First-principles data

When aluminum tantalate [P1, no. 1] is calculated with PBEsol (remark: doubtful), the electron band mass is 1.91 m_e. When ScMnGa [P4/nmm] is calculated with PBEsol, the net magnetic moment μ is 0.69 μ_B/atom. We ran PBEsol on the Sr-Au compound SrAu2 [P6/mmm, no. 191] and found that its θD from elastic constants is 152.8 K. When SrCaNI [P-6m2, no. 187] is calculated with PET-OMat-S (machine-learned potential), the polycrystalline shear modulus in the Voigt-Reuss-Hill approximation is 26.98 GPa, the Hill Young's modulus EH is 67.49 GPa, the energy relative to the R-3m phase is -2.26 meV/atom, the ν (Hill average) is 0.251, the aggregate compressional wave velocity VP is 4.285 km/s and the shear sound speed (polycrystalline) is 2.472 km/s. When HfSn2S4Se2 [C2/m, no. 12] is calculated with HSE06+D3, the calculated min. direct gap is 1.547 eV. We ran WC on Li2HCl [R-3m, no. 166] (biaxially strained by +3% in the (0001) plane, cell otherwise fixed) and found that its directionally averaged hole effective mass (harmonic mean) is 0.816 m_e, its E(ε) − E(0) is 6.051 meV/atom and its direction-averaged in-plane stress σip (positive for tension) is 2.326 GPa. When magnesium yttrium gallium oxide (MgY2GaO) [P4/mmm, no. 123] is calculated with MACE-MPA-0 (machine-learned potential), the ΔEf is -1.45 eV per atom. We ran MACE-MPA-0 (machine-learned potential) on sodium titanium vanadium fluoride (Na4TiVF10) [C2/m, no. 12] and found that its mean atomic volume is 14.7 A^3/atom. When C2N4O4Te3 [C2/c] is calculated with HSE06+D3, the calculated min. direct gap is 1.343 eV. When C2H6Zn [P21/c] is calculated with CHGNet 0.3.0+D3(BJ) (machine-learned potential), the mean atomic volume is 8.9 A^3/atom. Experiment gives it a volume of 10.61 Å³/atom (150 K, diffraction). When Ag2SnSTe2 [P3m1, no. 156] is calculated with MACE-MPA-0 (machine-learned potential), the ΔEf is -0.14 eV per atom. We ran PBEsol on antiperovskite Fe3CuN and found that its net magnetic moment μ is 0.94 μ_B/atom. When ordered Al0.5Ga0.5In3N3Sb [Cm, no. 8] is calculated with r²SCAN, the ⟨d⟩ from the Sb site to its 4 NNs is 2.731 Å. We ran PBEsol on TaNb2Mo3 [I4/mmm] (I4/mmm order with 56% unlike pairs) and found that its ΔEf is -0.15 eV per atom. When C6H8B2Te4 [P-1, no. 2] is calculated with rVV10, the B0 is 11 GPa. When the Pd-In-Sn compound Pd12InSn2 [I4/m, no. 87] is calculated with PBEsol, the mean atomic volume is 15.4 A^3/atom. When UMo4C4 [I4/m] is calculated with PBEsol, the ΔEf is -0.25 eV per atom. When beta-cesium lead iodide is calculated with r²SCAN, the shear sound speed (polycrystalline) is 1.194 km/s and the θD from elastic constants is 108.3 K. When Ga3B3P2Sb4 [Cm, no. 8] is calculated with PBEsol, the mean atomic volume is 19.9 A^3/atom. When HfRuGe [P-62m] is calculated with HSE06, the near-Fermi-level density of states (DOS, window half-width ≈ 0.2 eV) is 0.283 states/eV per atom. When C4H5N3O5 [P-1, no. 2] is calculated with HSE06+D3(BJ), the calculated min. direct gap is 3.565 eV. We ran EAM (force field) on the Pd-Ni-Au compound PdNiAu6 [I4/mmm, no. 139] (biaxial ε∥ = -2%, (001) plane) and found that its E(ε) − E(0) is 4.343 meV/atom and its direction-averaged in-plane stress σip (positive for tension) is -2.310 GPa. We ran r²SCAN on MoMnIr6 [P-6m2] (remark: not the ground state) and found that its ΔEf is -0.28 eV per atom. We ran LDA on Mg2CdZnS4 [P3m1] (+2.4% biaxial strain in the (0001) plane, other dimensions held) and found that its directionally averaged hole effective mass (harmonic mean) is 0.629 m_e.